Calculated properties

formula  symmetry  system  method  remark  result  experiment
Cs2SrCdAs2  P-4m2  -  PBEsol+D3  -  calculated VBM–CBM gap 0.71 eV  -
Ti2RuCoSi2  Pmn21  -  DFT-PBEsol  without LO-TO splitting  highest-frequency Γ mode without LO–TO splitting 451 cm-1  -
PdTeI2  P21/m  2D form, 1-layer slab  r2SCAN+D3(BJ)  -  cleavage energy E_cl 0.31 J/m2  -
B2 TiRu  Pm-3m  Mn_Ti, 12.5% Mn-doped  PBEsol+SOC  -  electronic DOS in a window of about ±0.4 eV centered on the Fermi energy 0.475 states/eV per atom; total magnetic moment per cell 3.725 Bohr magnetons; max. atomic spin moment m_s 3.312 Bohr magnetons; largest orbital moment magnitude on any atom 0.054 Bohr magnetons  -
Sc2Rh6B  Fm-3m  -  MS1  doubtful: it includes the strain energy of another functional's geometry  ΔH_f -0.79 eV per atom  -
CsYHgSe3  Cmcm  (110) facet, d_slab = 8.1 Å  hybrid DFT (HSE06)  -  calculated VBM–CBM gap 3.13 eV  bulk CsYHgSe3 (Cmcm): band gap = 2.54 eV (single crystal, (001) face, single-crystal optical absorption)
CrCo5  Amm2  -  MACE-MPA-0 (machine-learned potential)  -  lowest q = 0 optical phonon frequency ν_opt (minus sign if imaginary) 118.8 cm-1  -
K2CdSbH  P21/m  -  HSEsol  -  calculated minimum direct band gap 1.475 eV  -
Ti6PtAu  Pm-3  Cu_Au, 1/4 substitution  SG4  -  electronic DOS in a window of about ±0.4 eV centered on the Fermi energy 1.215 states/eV per atom  -
YPtP  P-6m2  (11-20) facet, d_slab = 6.1 Å  WC  -  workfunction 4.07 eV  -
SrAgCrTe3  P21/m  -  DFT (r2SCAN)  -  ΔH_f -0.84 eV per atom  -
AlZn5SeTe5  P1  pair in the far arrangement  DFT-PBEsol  doubtful  pair association energy (negative favors association) 0.127 eV  -
ScZrRuAg  P4mm  (110) surface, 4.5 Å film  vdW-DF3-opt1  doubtful: it includes the strain energy of another functional's geometry  E_surf 1.52 J/m2  -
Rh5Cu  P4/mmm  -  PET-OMAD-S (machine-learned potential)  -  mean atomic volume 13.2 Å³ per atom  -
HfRhCuZn  F-43m  (110) facet, d_slab = 4.4 Å  r2SCAN+SOC  -  workfunction 4.02 eV  -
AgAl7  P4/mmm  V_Ag^{0}, 32-site supercell, μ_Al at the Al-rich limit  hybrid DFT (HSE06)  doubtful: it includes the strain energy of another functional's geometry  formation energy 0.65 eV  -
RhAg2F8  C2/m  -  DFT-PBEsol  -  ΔH_f -1.26 eV per atom  -
AgLiCdSiSeS3  P1  -  DFT-PBEsol  -  electron effective mass 0.23 m0  -
Hf3PtCu2Zn3  P-62m  Cd_Zn, 11.1% Cd-doped  DFT-PBEsol  -  electronic DOS in a window of about ±0.4 eV centered on the Fermi energy 0.689 states/eV per atom  -
Ga2AsSb  Pmn21  (100) facet, d_slab = 10.4 Å  DFT (r2SCAN)  -  E_surf 0.59 J/m2  -
C15 Laves phase TaV2  -  Zn_V, 1/16 substitution  BEEF-vdW  -  electronic DOS in a window of about ±0.4 eV centered on the Fermi energy 0.985 states/eV per atom  -
Li2PdBr6  P-31m  2D form, 4 layers thick  DFT (LDA)  -  ionization energy 7.03 eV  -
Rb3Te2Se  P3  -  revTPSS  -  hole effective mass (harmonic mean over directions) 1.519 m0  -
Cs2SrSn2S4  C2/m  Al substituting for Sn, 1 in 6  DFT (LDA)  doubtful: it includes the strain energy of another functional's geometry  energy of substitution -0.64 eV  -